Simulation summary

[DFT-r2SCAN] Sr2Pd6BAs (R-3m, #166): Sr-site Vzz = 0.07 ×10²¹ V/m², ηQ(Sr) = 0.00, Sr quadrupolar coupling magnitude = 0.537 MHz, highest pure quadrupole resonance frequency of strontium = 0.089 MHz, B-site Vzz = 0.15 ×10²¹ V/m², ηQ(B) = 0.00
[DFT-r2SCAN] MgSiO3 post-perovskite (Cmcm, #63): bulk/shear modulus ratio = 1.73, longitudinal wave velocity = 9.84 km s⁻¹, shear wave velocity = 5.62 km s⁻¹, mean acoustic wave velocity = 6.24 km s⁻¹, θ_Debye = 925 K, minimal lattice thermal conductivity (k_min) = 2.9 W/m·K [observed: MgSiO3 (Pbca): mean speed of sound 5.376 km/s (measured elastic constants); MgSiO3 (enstatite, Pbca): Debye temperature 731 K (298 K, from elastic constants, from room-temperature elastic moduli); MgSiO3 (perovskite, Pnma): longitudinal speed of sound 10.94 km/s (298 K, isotropic average), transverse speed of sound 6.53 km/s (298 K)]